First-principles data

Task: estimate the MACE-MPA-0 (machine-learned potential) result for Mn2RuPtSb2 (Pmn21).
Answer: bulk elastic modulus 70 GPa

Task: estimate the DFT-PBEsol result for TaNb3C4 (R-3m).
Answer: bulk elastic modulus 326 GPa

Q: What does DFT-PBEsol give for KMnH3 (Pm-3m)?
A: The bulk elastic modulus is 50 GPa.

Task: estimate the DFT-PBEsol result for MgCr2O4 (Fd-3m) (remark: not the ground state).
Answer: bulk elastic modulus 186 GPa
When it is measured, the bulk modulus is 198.2 GPa (powder, synchrotron XRD in diamond-anvil cell to 10 GPa).